Calculated properties

## ThCr2Si2-type BaPd2As2, at 3 GPa
HSE06 hybrid DFT results
volume per atom: 20.2 Å^3/atom

## C1 Re2 Si2 Y2 (No. 12)
MACE-MPA-0 (machine-learned potential) results
volume per atom: 17.0 Å^3/atom

## Au1 Bi1 Ca1 (No. 186), (0001) biaxial strain, ε = +3%
r2SCAN meta-GGA results
volume per atom: 27.3 Å^3/atom
observed: unstrained Au1 Bi1 Ca1 (F-43m): volume 26.80 Å³/atom (diffraction)

## Pt3 Rb2 S4 (No. 69), (001) biaxial strain, ε = -1%
DFT-LDA results
volume per atom: 23.0 Å^3/atom
observed: unstrained Pt3 Rb2 S4 (Fmmm): volume 25.59 Å³/atom (diffraction)

## MoSi2-type Cr2Al, at 4 GPa
PET-OMat-S (machine-learned potential) results
volume per atom: 12.3 Å^3/atom

## ordered K3Zn0.5Cd0.5H5 (No. 121), (001) biaxial strain, ε = -2%
r2SCAN meta-GGA results
volume per atom: 17.5 Å^3/atom

## Cs2SrBe2F8 (R-3m)
r2SCAN meta-GGA results
volume per atom: 15.9 Å^3/atom

## Au4 Cu3 Ni1 (No. 47)
HSE06 hybrid DFT results
volume per atom: 14.6 Å^3/atom

## ordered Mg0.5Zn0.5S0.75Te0.25 (No. 160)
DFT (PBEsol) results
volume per atom: 23.1 Å^3/atom

## Hf1 S6 Zr2 (No. 12)
MACE-MPA-0+D3(BJ) (machine-learned potential) results
volume per atom: 21.9 Å^3/atom

## La1 Mn1 O6 Sb1 (No. 149), (0001) biaxial strain, ε = +2%
rVV10+U results
volume per atom: 13.9 Å^3/atom

## Ba1 Nb1 S3 (No. 221)
HSE12s results
volume per atom: 22.7 Å^3/atom

## Ba1 Pt1 S6 Te1 (No. 163)
MS0 results
volume per atom: 26.6 Å^3/atom

## Cs4CrSnBr12 (R-3m)
MACE-MPA-0 (machine-learned potential) results
volume per atom: 38.5 Å^3/atom

## Co1 Ge1 Ru1 Zr1 (No. 216)
DFT (PBEsol) results
volume per atom: 14.3 Å^3/atom

## ordered CuIn0.5Al0.5O2 (No. 10)
SevenNet-l3i5 (machine-learned potential) results
volume per atom: 12.1 Å^3/atom

## As4 Ru1 (No. 20)
SevenNet-l3i5 (machine-learned potential) results
volume per atom: 19.4 Å^3/atom

## Mo1 V2 (No. 194)
SevenNet-0 (machine-learned potential) results
volume per atom: 14.2 Å^3/atom

## HgGaSe2 (I4/mcm)
DFT (PBEsol) results
volume per atom: 23.0 Å^3/atom

## Ba4PtP (P2/m)
PET-OMat-S (machine-learned potential) results
volume per atom: 49.4 Å^3/atom

## titanium diselenide (No. 166), (0001) biaxial strain, ε = +1.6%
r²SCAN+D3(BJ) results
volume per atom: 23.0 Å^3/atom
observed: unstrained TiSe2 (P-3m1): volume 21.60 Å³/atom (diffraction)

## Al1 Co8 Ir4 Ta1 Ti2 (No. 42)
MACE-MPA-0 (machine-learned potential) results
volume per atom: 12.8 Å^3/atom

## Co1 Ge2 Pd1 Pt2 (No. 187)
DFT (PBEsol) results
volume per atom: 14.0 Å^3/atom

## InFeRh4Al2 (P4/mmm)
r2SCAN meta-GGA results
remark: not the ground state
volume per atom: 14.1 Å^3/atom